Computed values

At the DFT (r2SCAN) level, PbGe2O6 (P21212, orthorhombic) shows a bulk elastic modulus of 205 GPa.

According to DFT (r2SCAN), Nb3TaC4 (Cmmm, orthorhombic) has a bulk elastic modulus of 319 GPa.

According to DFT (r2SCAN), IrFeMn2 (P3121, trigonal) has a bulk elastic modulus of 145 GPa.

At the DFT (PBEsol) level, rutile-type RuO2 shows a bulk elastic modulus of 284 GPa. Experiment gives RuO2 (P42/mnm) a bulk modulus of 270 GPa (single crystal, high-pressure single-crystal X-ray diffraction).

At the DFT (r2SCAN) level, Ti4O4N (I4/m, tetragonal) shows a bulk elastic modulus of 221 GPa.

At the DFT (r2SCAN) level, Na4LiH5 (Immm) shows a bulk elastic modulus of 26 GPa.

At the r2SCAN+rVV10 level, Ni2P2O6·10H2O (Cm, monoclinic) shows a bulk elastic modulus of 41 GPa.

According to DFT (r2SCAN), Zn4CoY (R3m, rhombohedral) has a bulk elastic modulus of 93 GPa.

At the DFT (r2SCAN) level, Fe17ZnMg6O31N (P1, triclinic) shows a bulk elastic modulus of 185 GPa.

According to DFT (r2SCAN), MoLaN3 (Ama2, orthorhombic) has a bulk elastic modulus of 118 GPa.

According to DFT (r2SCAN), OsVSi (Pnma, orthorhombic) has a bulk elastic modulus of 219 GPa.

At the DFT (r2SCAN) level, Mg3SbN (P63/mmc, hexagonal) shows a bulk elastic modulus of 80 GPa.

At the DFT (r2SCAN) level, Mn2VTi2C2 (I4/mmm, tetragonal) shows a bulk elastic modulus of 144 GPa.

According to r2SCAN+rVV10, Hg3P2I2 (R-3m, rhombohedral) has a bulk elastic modulus of 46 GPa.

At the DFT (r2SCAN) level, CrB2 (Cmmm, orthorhombic) shows a bulk elastic modulus of 258 GPa. Experiment gives CrB2 (P6/mmm) a bulk modulus of 228 GPa.

At the DFT (r2SCAN) level, Mo3C2H (P63/mmc, hexagonal) shows a bulk elastic modulus of 325 GPa.

According to r2SCAN+U, Fe2GaVO6 (P1) has a bulk elastic modulus of 168 GPa.

At the r2SCAN+U+rVV10 level, Cr3O8 (C2/m, monoclinic) shows a bulk elastic modulus of 37 GPa.

According to DFT (r2SCAN), NiNa2Br4 (Pbam, orthorhombic) has a bulk elastic modulus of 27 GPa.

At the DFT (r2SCAN) level, NaAsN2 (I-42d, tetragonal) shows a bulk elastic modulus of 102 GPa.

At the DFT (r2SCAN) level, Pt6Ni4LaCa (P6/mmm, hexagonal) shows a bulk elastic modulus of 171 GPa.

At the DFT (r2SCAN) level, Na2Hf4V3N9 (C2/m) shows a bulk elastic modulus of 197 GPa.

At the DFT (r2SCAN) level, Ba3TiN3 (P63/m) shows a bulk elastic modulus of 33 GPa.

According to DFT (PBEsol), ScFeC2 (P63/mmc) has a bulk elastic modulus of 198 GPa.